DFT results

PBE gives FeCoSn2 [P6/mmm] (+3.6% biaxial strain in the (0001) plane) a volume of 18.5 Å³/atom.
PBE predicts that the vanadium iridium boride V$_{2}$IrB$_{2}$ [Pnnm] has a volume of 10.3 Å³/atom.
r²SCAN gives BaCaNb2O6 [Fm-3m] a volume of 13.3 Å³/atom.
r²SCAN predicts that the chromium nickel selenide CrNiSe$_{2}$ [P$\bar{3}$m1] (at 5 GPa) has a volume of 16.1 Å³/atom.
EAM (force field) predicts that PdCuAl$_{2}$ intermetallic [P$\bar{3}$m1] has a volume of 17.4 Å³/atom.
When unstrained LaCrGe3 (P63/mmc) is measured, the volume is 19.20 Å³/atom (295 K, diffraction). PET-OMat-S (machine-learned potential) predicts that the lanthanum chromium germanide LaCrGe$_{3}$ [P6$_{3}$/mmc] (-1.5% uniaxial strain along [11-20]) has a volume of 19.1 Å³/atom.
Experimentally, unstrained Rh6B2Sn5 (P-62m) has a volume of 15.92 Å³/atom (diffraction). PBEsol gives Rh$_{6}$B$_{2}$Sn$_{5}$ [P$\bar{6}$2m] (+1.6% uniaxial strain along [11-20]) a volume of 16.1 Å³/atom.
WC predicts that Ruddlesden-Popper Sr$_{2}$ZrO$_{4}$ [I4/mmm] has a volume of 15.3 Å³/atom.
PBEsol predicts that ordered PbSe$_{0.4}$Te$_{0.6}$ [C2/m] (-0.5% biaxial strain in the (001) plane) has a volume of 31.2 Å³/atom.
r²SCAN gives CoAgAl$_{2}$ intermetallic [P4/mmm] (-1% uniaxial strain along [001]) a volume of 13.8 Å³/atom.
AM05 gives the manganese nickel silver germanide MnNiAgGe [F$\bar{4}$3m] a volume of 13.8 Å³/atom.
PBEsol gives Rh$_{2}$Ni$_{3}$Al$_{10}$ intermetallic [P4/mmm] (+1.5% biaxial strain in the (001) plane) a volume of 15.9 Å³/atom.
As measured, Sb2O3 (Fd-3m) at ambient pressure has a volume of 17.34 Å³/atom (diffraction). PBE gives Sb$_{2}$O$_{3}$ [P$\bar{3}$m1] (at 3 GPa) a volume of 14.1 Å³/atom.
PBE predicts that the magnesium cadmium tungsten oxide MgCdW$_{2}$O$_{8}$ [P2] (+3.6% uniaxial strain along [001]) has a volume of 12.4 Å³/atom.
GFN1-xTB (tight binding) gives AlB$_{4}$N$_{3}$As$_{2}$ [Cm] (remark: doubtful: it relaxed to a cell whose proportions differ from the given one's by over 8%) a volume of 12.2 Å³/atom.
PET-MAD-S 1.6 (machine-learned potential) gives BAl$_{3}$N$_{4}$ [P$\bar{4}$3m] (at 4 GPa) a volume of 9.0 Å³/atom.
Experimentally, unstrained TeO2 (P41212) has a volume of 14.70 Å³/atom (diffraction). PET-OMAD-S (machine-learned potential) gives α-TeO$_{2}$ [P4$_{1}$2$_{1}$2] (-3.6% uniaxial strain along [110]) a volume of 14.0 Å³/atom.
r²SCAN gives ordered Sn$_{0.5}$Si$_{0.5}$O$_{2}$ [Cmmm] a volume of 9.9 Å³/atom.
PET-OMat-S (machine-learned potential) predicts that the copper manganese gallium selenide Cu$_{2}$MnGaSe$_{4}$ [I$\bar{4}$] (-1.6% biaxial strain in the (001) plane) has a volume of 22.2 Å³/atom.
SevenNet-0 (machine-learned potential) gives the lanthanum silicide La$_{3}$Si$_{2}$ [P4/mbm] (-1% biaxial strain in the (110) plane) a volume of 27.8 Å³/atom.
PET-OMat-S (machine-learned potential) predicts that SrGa$_{2}$ intermetallic [P6/mmm] has a volume of 26.4 Å³/atom.
PET-OMat-S (machine-learned potential) predicts that Zn$_{4}$GeBr$_{4}$ [P$\bar{4}$3m] has a volume of 28.2 Å³/atom.
Experiment gives Cs2SnSe3 (C2/m) a volume of 41.20 Å³/atom (diffraction). LDA gives the cesium tin selenide Cs$_{2}$SnSe$_{3}$ [C2/m] a volume of 37.1 Å³/atom.
PET-OMat-S (machine-learned potential) gives Zr$_{3}$Ag$_{3}$Sn$_{2}$ intermetallic [P4mm] a volume of 20.8 Å³/atom.
PET-OMat-S (machine-learned potential) predicts that ordered Hg$_{0.5}$Zn$_{0.5}$Te [P3m1] has a volume of 33.1 Å³/atom.
PBEsol predicts that the palladium cobalt silicide PdCo$_{2}$Si$_{6}$ [Immm] has a volume of 13.5 Å³/atom.
PBEsol predicts that the bismuth ruthenium titanium oxide Bi$_{2}$RuTiO$_{6}$ [P4/mmm] has a volume of 12.0 Å³/atom.
SevenNet-0 (machine-learned potential) gives ordered Mg$_{0.5}$Zn$_{0.5}$O [Cm] a volume of 12.3 Å³/atom.
When MgTe (P63mc) is measured, the volume is 32.42 Å³/atom (diffraction). LDA gives the magnesium telluride MgTe [Fm$\bar{3}$m] a volume of 25.4 Å³/atom.
LDA gives H2TaVS6 [R3] a volume of 14.6 Å³/atom.
SevenNet-l3i5 (machine-learned potential) predicts that ordered NiGe$_{0.5}$Si$_{0.5}$ [Pmn2$_{1}$] has a volume of 12.9 Å³/atom.
optB88-vdW predicts that the lead zirconium telluride PbZrTe$_{3}$ [R3m] has a volume of 34.5 Å³/atom.